{"formula": "RbIn4I5", "sg": "I4/m", "xc": "DFT (PBEsol)", "volume [A^3/atom]": 41.2}
{"formula": "hcp Fe", "sg": "P6_3/mmc", "xc": "r2SCAN meta-GGA", "volume [A^3/atom]": 9.9, "lab value": "Fe (Im-3m): volume 11.78 Å³/atom (diffraction)"}
{"formula": "SnZnSe2", "sg": "Cm", "xc": "PET-OMAD-S (machine-learned potential)", "volume [A^3/atom]": 27.0}
{"formula": "Nb3MoC2N2", "sg": "Pmm2", "xc": "DFT (PBEsol)", "volume [A^3/atom]": 10.7}
{"formula": "SrGeV2O8", "sg": "C2/m", "xc": "CHGNet 0.3.0 (machine-learned potential)", "volume [A^3/atom]": 14.6}
{"formula": "ZrNbGe2Sb2", "sg": "P4mm", "xc": "HSE12", "volume [A^3/atom]": 19.7}
{"formula": "Pb3ZnSn2Te6", "sg": "Amm2", "xc": "PET-OMAD-S (machine-learned potential)", "volume [A^3/atom]": 31.1}
{"formula": "NaLa2NbO6", "sg": "R3", "xc": "MACE-MPA-0 (machine-learned potential)", "volume [A^3/atom]": 15.1}
{"formula": "B2NP", "sg": "P-4m2", "case": "pressurized to 8 GPa", "xc": "vdW-DF3-opt2", "volume [A^3/atom]": 8.4}
{"formula": "Au2Ag3", "sg": "R-3m", "xc": "EAM (force field)", "volume [A^3/atom]": 16.8}
{"formula": "NiAs-type TiS", "case": "-2.4% biaxial strain parallel to (10-10)", "xc": "r2SCAN meta-GGA", "volume [A^3/atom]": 14.5, "lab value": "unstrained TiS (P63/mmc): volume 15.18 Å³/atom (diffraction)"}
{"formula": "HfTiMo2", "sg": "P4/mmm", "xc": "DFT (PBEsol)", "volume [A^3/atom]": 16.5}